## CsMgBeCl5 [P1]
HSE06 results
calculated energy gap: 6.65 eV

## KBaAs [F-43m]
PBEsol results
linear birefringence (e-ray index minus o-ray index): 0.000

## Ni2Cd3 [P-3m1]
MS-B86bl results
cell volume per atom: 17.3 Å³/atom

## CdBr3 [C2]
DSH results
calculated energy gap: 4.77 eV

## TlNaCdO2 [C2/m]
HSE06 results
cell volume per atom: 18.4 Å³/atom

## ZnGa3Ge4 [Imm2]
PET-OMAD-S (machine-learned potential) results
remark: doubtful: it relaxed to a cell whose proportions differ from the given one's by over 8%
wavenumber of the lowest-lying optical phonon at the Brillouin zone centre (negative if imaginary): 28.67 cm⁻¹

## ordered Zr0.5Ti0.5Ta5 [C2/m]
SevenNet-l3i5 (machine-learned potential) results
enthalpy of formation: 0.06 eV/atom

## hawleyite (cadmium sulphide), [110]–[001] shear strain: +3%
PBEsol+D3(BJ)+SOC results
calculated minimum direct band gap: 0.865 eV
expt.: unstrained CdS (F-43m): band gap = 2.5 eV

## In3Ga2As4Sb [R3m]
MACE-MPA-0 (machine-learned potential) results
cell volume per atom: 28.7 Å³/atom

## MoVSi [P4/nmm]
MACE-MPA-0 (machine-learned potential) results
wavenumber of the lowest-lying optical phonon at the Brillouin zone centre (negative if imaginary): 115.1 cm⁻¹

## Hg4SSe3 [Cm]
vdW-DF2 results
remark: doubtful: it includes the strain energy of another functional's geometry
enthalpy of formation: 0.07 eV/atom

## MgIn3 [Pm-3m]
r2SCAN results
remark: doubtful
average electron speed at the Fermi level: 13.32 10⁵ m/s